crystal	symmetry	method	remark	highest Γ-point phonon frequency [1/cm]	measured
In$_{7}$GaSe$_{8}$	R3m, no. 160	rVV10	without LO-TO splitting	235	-
HfZr3S8	R-3m	rev-vdW-DF2	without LO-TO splitting	321	-
CsK$_{2}$Cl$_{3}$	Immm, no. 71	PET-MAD-S 1.6 (machine-learned potential)	without LO-TO splitting	161	-
Na2HgSnSe4	I-4	PET-OMAD-S (machine-learned potential)	without LO-TO splitting	230	-
Ti$_{2}$V$_{2}$C$_{3}$	C2/m, no. 12	PBEsol	without LO-TO splitting	734	-
Fe$_{3}$Ni$_{4}$	Immm, no. 71	EAM (force field)	without LO-TO splitting	494	-
Pb$_{4}$SnSe$_{5}$	C2/m, no. 12	PBEsol	without LO-TO splitting	137	Pb0.8Sn0.2Se (alloy, Fm-3m): highest zone-centre phonon = 49 cm⁻¹ (film, 300 K, infrared reflectance)
Ba$_{5}$Ag	P4/mmm, no. 123	MACE-MPA-0 (machine-learned potential)	without LO-TO splitting	73	-
CaFe$_{2}$SiP	I4mm, no. 107	PBEsol	without LO-TO splitting	424	-
Hf$_{2}$CoN$_{2}$	I4/mmm, no. 139	PET-OMat-S (machine-learned potential)	without LO-TO splitting	607	-
NbAu$_{2}$	I4/mmm, no. 139	PET-OMat-S (machine-learned potential)	without LO-TO splitting	193	-
RbAuS$_{2}$	Cmcm, no. 63	PET-OMAD-S (machine-learned potential)	without LO-TO splitting	343	-
Mg$_{4}$RhNi	P4/mmm, no. 123	PBEsol	without LO-TO splitting	320	-
AlIr₂HfSr	#119	SevenNet-0 (machine-learned potential)	without LO-TO splitting	249	-
Hf$_{3}$SiN	Cmcm, no. 63	PET-MAD-S 1.6 (machine-learned potential)	without LO-TO splitting	575	-
CsLi$_{2}$Sb	Pmmn, no. 59	PET-MAD-S 1.6 (machine-learned potential)	without LO-TO splitting	400	-
MnAsSe	P21/c	PBEsol	without LO-TO splitting	333	-
Au$_{5}$Ag$_{2}$Cu	I4/mmm, no. 139	PBEsol	without LO-TO splitting	167	-
Ba$_{3}$CaMg	Cmcm, no. 63	PET-MAD-S 1.6 (machine-learned potential)	without LO-TO splitting	133	-
ZnGeN$_{2}$	I$\bar{4}$2d, no. 122	PBEsol	without LO-TO splitting	743	ZnGeN2 (Pna21): highest zone-centre phonon = 785.9 cm⁻¹ (single crystal, polarized micro-Raman)
CoNiCu$_{2}$	R$\bar{3}$m, no. 166	MACE-MPA-0 (machine-learned potential)	without LO-TO splitting	252	-
Co$_{3}$PdNi	Cmcm, no. 63	PBEsol	without LO-TO splitting	286	-
Ni$_{2}$AgIn$_{2}$	P3m1, no. 156	PBEsol	without LO-TO splitting	236	-
Y$_{8}$IrZn$_{2}$	C2/m, no. 12	PET-OMat-S (machine-learned potential)	without LO-TO splitting	177	-